crystal, space group, system, method, remark, result, measured
trigonal ZnHfN2, "P3m1, trigonal", -, "r²SCAN+U, scaled to measurement", -, energy of Mn²⁺'s emission from r2SCAN+U 1.97 eV, -
monoclinic Mg3SeS2, "Cc, monoclinic", neutral missing magnesium atom, DFT (r2SCAN), -, change of the net moment by a vacancy 0.00 μB, -
orthorhombic Sc2ZrN3, "Immm, orthorhombic", -, DFT (r2SCAN), -, elongation of the equilibrium shape 1.01; flatness of the equilibrium shape 1.001; mean surface energy of the equilibrium shape 1.48 J/m²; formation energy of a 5 nm particle -1.986 eV per atom; sphericity of the equilibrium shape 0.81, -
monoclinic Ni2ZnB, "C2/m, monoclinic", -, DFT (r2SCAN), -, volume 9.9 Å³ per atom, -
tetragonal BaMg11, "I41/amd, tetragonal", -, DFT (r2SCAN), -, volume 26.0 Å³ per atom, -
tetragonal LiCuIn4, "I422, tetragonal", (332) slab, DFT (r2SCAN), -, surface energy 0.46 J/m², -
AuGeTe, P213, -, r²SCAN+rVV10, -, net moment 0.00 μB per atom, -
trigonal CaCd2Sb2, "P-3m1, trigonal", "(0001) slab, slab: large", the study of adsorption in HSE06+D4 (starting from r²SCAN's structures), -, adsorption energy of CO by HSE06+D4 -0.19 eV, -
Ag16In7GaAl8Se32, I-4, -, HSEsol, -, net moment 0.00 μB per atom, -
LiMnI3, C2/m, -, r²SCAN+rVV10, -, density 4.18 g/cm³; energy above competing phases 50 meV/atom; cohesive energy 2.87 eV/atom, -
monoclinic Zr2NiGe, "P21/m, monoclinic", -, DFT (r2SCAN), -, shear modulus 66 GPa; Young's modulus 172 GPa, -
tetragonal La2ReO5, "I4/m, tetragonal", -, hybrid DFT (HSE06), -, net moment 0.00 μB per atom, -
ErCu4Au, F-43m, (111) surface, RPBE, -, adsorption energy of H by RPBE -0.34 eV; adsorption energy of OH by RPBE -1.27 eV; adsorption energy of H less that of OH by RPBE 0.93 eV, -
monoclinic ordered AgAlSe1.5S0.5, "C2, monoclinic", -, DFT (r2SCAN), -, net moment 0.00 μB per atom, -
monoclinic GeSiS3, "P21/c, monoclinic", -, a fit to the RPA's screening (on r²SCAN's bands), -, inverse range of the screening 1.22 Å⁻¹, -
orthorhombic Nd3SbTe2, "Immm, orthorhombic", -, DFT (r2SCAN), -, bulk modulus 60 GPa, -
trigonal Ba6Pt2Zn, "P-31m, trigonal", (10-11) slab, DFT (r2SCAN), -, work function 2.35 eV, -
hexagonal Al2C, "P63/mmc, hexagonal", -, DFT (r2SCAN), -, energy of formation -0.07 eV per atom, -
chalcopyrite AgGaTe2, -, (110) slab, DFT (r2SCAN), "on (110), C next to Ga, H to Te", energy of CH4's fragments side by side in r2SCAN 0.83 eV, -
Hf3SnO8, P1, -, DFT (r2SCAN), -, shear modulus 91 GPa; Young's modulus 239 GPa, -
orthorhombic YMnB, "Cmcm, orthorhombic", -, DFT (r2SCAN), -, volume 15.7 Å³ per atom, -
orthorhombic PbBiO2Cl, "Cmcm, orthorhombic", -, r²SCAN+rVV10, -, theoretical least direct gap 2.47 eV, "optical gap = 2.45 eV (at an unstated temperature, by diffuse reflectance, on a powder)"
orthorhombic Fe5Pt, "Cmmm, orthorhombic", -, DFT (r2SCAN), -, bulk modulus 195 GPa, -
TiPt8, I4/mmm, (301) surface, the study of adsorption in BEEF-vdW (on RPBE's structures), -, spread of the adsorption energy of H over BEEF-vdW's ensemble 0.07 eV; spread of the adsorption energy of S over BEEF-vdW's ensemble 0.24 eV; spread of the adsorption energy of H less that of S over BEEF-vdW's ensemble 0.23 eV, -